{"formula": "orthorhombic ordered Hf0.5Ti0.5N", "sg": "Pmmn", "xc": "PBE", "density [g/cm³]": 9.845, "mean distance to the nearest neighbour [Å]": 2.185, "lattice constant a [Å]": 3.066, "lattice constant b [Å]": 5.308, "lattice constant c [Å]": 5.273, "mean distance from the Ti site to its 6 nearest neighbours [Å]": 2.178}
{"formula": "R8 Si", "sg": "R-3", "xc": "PBE", "density [g/cm³]": 2.551, "mean distance to the nearest neighbour [Å]": 2.370, "lattice constant a [Å]": 9.454, "lattice constant c [Å]": 5.669, "shortest distance from Si to another atom [Å]": 2.365, "experiment": "Si (Fd-3m): density = 2329 kg/m³ (293 K)"}
{"formula": "GaP", "sg": "P-6m2", "xc": "PBEsol", "density [g/cm³]": 4.904, "mean distance to the nearest neighbour [Å]": 2.577, "lattice constant a [Å]": 3.555, "lattice constant c [Å]": 3.116, "shortest distance from Ga to another atom [Å]": 2.577, "experiment": "GaP (cubic -43m, F-43m): density = 4130 kg/m³"}
{"formula": "orthorhombic C1 N1 Nb1 Ta1", "sg": "Pmm2", "xc": "PBE", "density [g/cm³]": 11.09, "mean distance to the nearest neighbour [Å]": 2.247, "lattice constant a [Å]": 2.872, "lattice constant b [Å]": 3.013, "lattice constant c [Å]": 5.189, "mean distance from the Nb site to its 6 nearest neighbours [Å]": 2.253}
{"formula": "rhombohedral Cu5 W1", "sg": "R-3c", "xc": "r²SCAN", "density [g/cm³]": 11.23, "mean distance to the nearest neighbour [Å]": 2.560, "lattice constant a [Å]": 4.477, "lattice constant c [Å]": 25.64, "mean distance from the W site to its 12 nearest neighbours [Å]": 2.599}
{"formula": "tetragonal Mg1 O2 Sn1", "sg": "P4/nmm", "xc": "rev-vdW-DF2", "density [g/cm³]": 4.173, "mean distance to the nearest neighbour [Å]": 2.125, "lattice constant a [Å]": 3.941, "lattice constant c [Å]": 8.968, "mean distance from the Mg site to its 4 nearest neighbours [Å]": 1.976}
{"formula": "cubic trivanadium silicide", "case": "under biaxial strain of +1% in the (001) plane", "xc": "PBEsol", "density [g/cm³]": 5.919, "mean distance to the nearest neighbour [Å]": 2.374, "shortest distance from V to its first shell of neighbours [Å]": 2.300, "longest distance from V to its first shell of neighbours [Å]": 2.877, "strain normal to the (001) plane [%]": -1.117, "experiment": "unstrained V3Si (A15, Pm-3n): density = 5.69 g/cm³ (X-ray density, fast-neutron irradiated, 22.2e18 cm-2, from lattice parameter)"}
{"formula": "Pd2Co2GeSi3", "sg": "Pm", "xc": "PBE", "density [g/cm³]": 7.335, "mean distance to the nearest neighbour [Å]": 2.339, "lattice constant a [Å]": 5.453, "lattice constant b [Å]": 3.353, "lattice constant c [Å]": 6.037, "β of the conventional cell [°]": 90.91}
{"formula": "tetragonal Li1 Na1 Te1", "sg": "P4/nmm", "xc": "PBE", "density [g/cm³]": 3.443, "mean distance to the nearest neighbour [Å]": 2.931, "lattice constant a [Å]": 4.542, "lattice constant c [Å]": 7.366, "mean distance from the Li site to its 4 nearest neighbours [Å]": 2.812}
{"formula": "monoclinic Cr1 Hf2 N3", "sg": "C2/m", "case": "C2/m-ordered", "xc": "PBEsol", "density [g/cm³]": 12.02, "mean distance to the nearest neighbour [Å]": 2.154, "lattice constant a [Å]": 5.399, "lattice constant b [Å]": 9.353, "lattice constant c [Å]": 5.253, "β of the conventional cell [°]": 110.0}
{"formula": "β-trisilicon tetranitride", "sg": "P63/m", "xc": "LDA", "density [g/cm³]": 3.222, "mean distance to the nearest neighbour [Å]": 1.728, "lattice constant a [Å]": 7.590, "lattice constant c [Å]": 2.898, "mean distance from the Si site to its 4 nearest neighbours [Å]": 1.731, "experiment": "density = 3.2 g/cm³ (ceramic, hot-pressed, >95% Si3N4), a = 7.608, c = 2.91 Å (β)"}
{"formula": "hexagonal magnesium telluride", "sg": "P63mc", "xc": "PBEsol", "density [g/cm³]": 3.785, "mean distance to the nearest neighbour [Å]": 2.786, "lattice constant a [Å]": 4.553, "lattice constant c [Å]": 22.27, "mean distance from the Mg site to its 4 nearest neighbours [Å]": 2.787, "experiment": "MgTe (wurtzite, P63mc): density = 3.85 g/cm³"}
{"formula": "hexagonal Ag2 La1", "sg": "P6/mmm", "xc": "PBEsol", "density [g/cm³]": 8.385, "mean distance to the nearest neighbour [Å]": 2.930, "lattice constant a [Å]": 4.772, "lattice constant c [Å]": 3.561, "mean distance from the Ag site to its 3 nearest neighbours [Å]": 2.755}
{"formula": "orthorhombic Si1 W2", "sg": "Ibam", "xc": "r²SCAN", "density [g/cm³]": 15.18, "mean distance to the nearest neighbour [Å]": 2.514, "lattice constant a [Å]": 5.950, "lattice constant b [Å]": 5.950, "lattice constant c [Å]": 4.893, "mean distance from the Si site to its 6 nearest neighbours [Å]": 2.514}
{"formula": "MgPbS2", "sg": "P-4m2", "xc": "PBEsol", "density [g/cm³]": 4.362, "mean distance to the nearest neighbour [Å]": 2.560, "lattice constant a [Å]": 4.233, "lattice constant c [Å]": 6.282, "mean distance from the Pb site to its 4 nearest neighbours [Å]": 2.816}
{"formula": "cubic Ag1 F6 Ti1 Tl2", "sg": "Fm-3m", "case": "under biaxial strain of +0.5% in the (001) plane", "xc": "PBE", "density [g/cm³]": 6.030, "mean distance to the nearest neighbour [Å]": 2.245, "shortest distance from F to its first shell of neighbours [Å]": 1.915, "longest distance from F to its first shell of neighbours [Å]": 1.917, "strain normal to the (001) plane [%]": -0.420}
{"formula": "hexagonal Bi1 Co4 In1", "sg": "P-6m2", "xc": "r²SCAN", "density [g/cm³]": 10.42, "mean distance to the nearest neighbour [Å]": 2.465, "lattice constant a [Å]": 4.393, "lattice constant c [Å]": 5.335, "mean distance from the Co site to its first shell of neighbours [Å]": 2.797}
{"formula": "orthorhombic Ag2 Li1 Mg3 Y3", "sg": "Amm2", "xc": "r²SCAN", "density [g/cm³]": 4.279, "mean distance to the nearest neighbour [Å]": 2.920, "lattice constant a [Å]": 4.984, "lattice constant b [Å]": 12.01, "lattice constant c [Å]": 7.291, "mean distance from the Li site to its 8 nearest neighbours [Å]": 3.089}
{"formula": "hexagonal Al1 Hf1", "sg": "P-6m2", "xc": "PBE", "density [g/cm³]": 8.679, "mean distance to the nearest neighbour [Å]": 2.997, "lattice constant a [Å]": 3.063, "lattice constant c [Å]": 4.839, "mean distance from the Hf site to its 12 nearest neighbours [Å]": 3.030, "experiment": "Al1 Hf1 (Cmcm): density = 9.042 g/cm³ (X-ray)"}
{"formula": "trigonal S4 Se4 Ta1 W3", "sg": "P3m1", "xc": "PBE+D3(BJ)", "density [g/cm³]": 8.606, "mean distance to the nearest neighbour [Å]": 2.476, "lattice constant a [Å]": 3.251, "lattice constant c [Å]": 24.81, "mean distance from the Ta site to its 6 nearest neighbours [Å]": 2.509}
{"formula": "hexagonal ordered Ta0.5Nb0.5C", "sg": "P-6m2", "xc": "PBEsol", "density [g/cm³]": 9.592, "mean distance to the nearest neighbour [Å]": 2.131, "lattice constant a [Å]": 3.690, "lattice constant c [Å]": 4.373, "mean distance from the C site to its 4 nearest neighbours [Å]": 2.144}
{"formula": "monoclinic Cu1 Fe1 O8 S2", "sg": "C2/m", "xc": "PBEsol", "density [g/cm³]": 3.747, "mean distance to the nearest neighbour [Å]": 1.561, "lattice constant a [Å]": 7.942, "lattice constant b [Å]": 5.219, "lattice constant c [Å]": 6.674, "β of the conventional cell [°]": 93.77}
{"formula": "cubic rubidium hexabromotellurate(IV)", "xc": "PBE", "density [g/cm³]": 3.784, "mean distance to the nearest neighbour [Å]": 2.998, "lattice constant a [Å]": 11.09, "mean distance from the Te site to its 6 nearest neighbours [Å]": 2.734, "experiment": "a = 10.713 Å (X-ray diffraction)"}
{"formula": "orthorhombic ordered Zr0.25Hf0.75Si", "sg": "Pmm2", "xc": "PBE", "density [g/cm³]": 8.545, "mean distance to the nearest neighbour [Å]": 2.721, "lattice constant a [Å]": 3.908, "lattice constant b [Å]": 7.556, "lattice constant c [Å]": 4.865, "mean distance from the Hf site to its first shell of neighbours [Å]": 2.958}
{"formula": "HfZrN2", "sg": "Cm", "xc": "PBE", "density [g/cm³]": 10.39, "mean distance to the nearest neighbour [Å]": 2.258, "lattice constant a [Å]": 10.71, "lattice constant b [Å]": 3.228, "lattice constant c [Å]": 11.18, "β of the conventional cell [°]": 100.0}
{"formula": "orthorhombic O6 Ru2 Sn1 Sr1", "sg": "Imm2", "xc": "PBEsol", "density [g/cm³]": 7.079, "mean distance to the nearest neighbour [Å]": 2.053, "lattice constant a [Å]": 5.520, "lattice constant b [Å]": 7.635, "lattice constant c [Å]": 5.615, "mean distance from the Sn site to its 12 nearest neighbours [Å]": 2.771}
{"formula": "trigonal ordered WS0.5Se1.5", "sg": "P-3m1", "case": "P-3m1 site ordering, fraction of unlike pairs = 5%", "xc": "PBE+D3(BJ)", "density [g/cm³]": 9.161, "mean distance to the nearest neighbour [Å]": 2.494, "lattice constant a [Å]": 3.248, "lattice constant c [Å]": 25.27}
{"formula": "triclinic Ge3 Li2 O12 Sc2 Si1", "sg": "P1", "xc": "PBE", "density [g/cm³]": 3.664, "mean distance to the nearest neighbour [Å]": 1.785, "lattice constant a [Å]": 5.568, "lattice constant b [Å]": 6.892, "lattice constant c [Å]": 6.972, "mean distance from the Sc site to its 6 nearest neighbours [Å]": 2.135}
{"formula": "siderite (iron(II) carbonate)", "case": "↑↓↑↓ spin stacking of (0001) planes", "xc": "PBEsol", "density [g/cm³]": 4.096, "mean distance to the nearest neighbour [Å]": 1.458, "experiment": "FeCO3 (calcite type (siderite), R-3c): density = 3.9436 g/cm³ (299 K, X-ray diffraction)"}
{"formula": "B1 muriate of potash", "xc": "r²SCAN", "density [g/cm³]": 1.989, "mean distance to the nearest neighbour [Å]": 3.145, "lattice constant a [Å]": 6.290, "mean distance from the K site to its 6 nearest neighbours [Å]": 3.145, "experiment": "density = 1.99 g/cm³ (sylvine, cubic), a = 6.278 Å (NaCl structure)"}
{"formula": "Ga4P3As", "sg": "Pm", "xc": "r²SCAN", "density [g/cm³]": 4.453, "mean distance to the nearest neighbour [Å]": 2.368, "lattice constant a [Å]": 6.395, "lattice constant b [Å]": 3.880, "lattice constant c [Å]": 6.714, "β of the conventional cell [°]": 90.00}
{"formula": "tetragonal Ag1 F5 Li4", "sg": "I4/mmm", "xc": "PBE", "density [g/cm³]": 3.454, "mean distance to the nearest neighbour [Å]": 1.965, "lattice constant a [Å]": 3.185, "lattice constant c [Å]": 21.86, "mean distance from the F site to its 6 nearest neighbours [Å]": 2.230}